Simulation summary

## AlN (space group F-43m), (110) surface, 6.2 Å film
BLYP results
calculated Eg: 2.65 eV
measured: bulk AlN (zincblende, F-43m): band gap 5.34 eV

## MoSeTe (space group P3̄m1, #164), 2D form, 4 layers
PBE+D2 results
E_vac − E_VBM: 4.13 eV

## Sc₂Ge₂Te₅ (space group P3̄m1, #164), Sb substitutional on Te (next to 3 Sc), 1 in 20
PET-OMat-S (machine-learned potential) results
remark: doubtful: it includes the strain energy of another functional's geometry
substitution energy: 1.95 eV

## TiO2 (space group C2221), neutral Ti vacancy, 36-atom cell
PBEsol results
total magnetic moment per cell: 2 Bohr magnetons
maximum local spin moment: 0.499 Bohr magnetons

## FeCo₂O₄ (space group Imma, #74), Mn substitutional on Co (4-fold site), 25% Mn
PBEsol results
density of states N(E) averaged over approximately EF ± 0.4 eV: 0.633 states/eV per atom
spin polarisation in the vicinity of the Fermi level: -64.54 %
total magnetic moment per cell: 10 Bohr magnetons
maximum local spin moment: 3.502 Bohr magnetons

## TiSi (space group Cmmm, #65)
r2SCAN+SOC results
density of states N(E) averaged over approximately EF ± 0.4 eV: 0.547 states/eV per atom

## V₂MoO₈, 2D form
HSE06 results
remark: doubtful
E_vac − E_VBM: 9.40 eV

## ordered In₀.₂₅Ga₀.₇₅N (space group P3m1, #156)
HSE03 results
calculated width of the largest electronic gap close to EF: 1.494 eV
calculated energy gap between occupied and unoccupied states: 1.494 eV
measured: In0.25Ga0.75N (alloy, wurtzite, P63mc): band gap 2.71 eV (film, spectroscopic ellipsometry)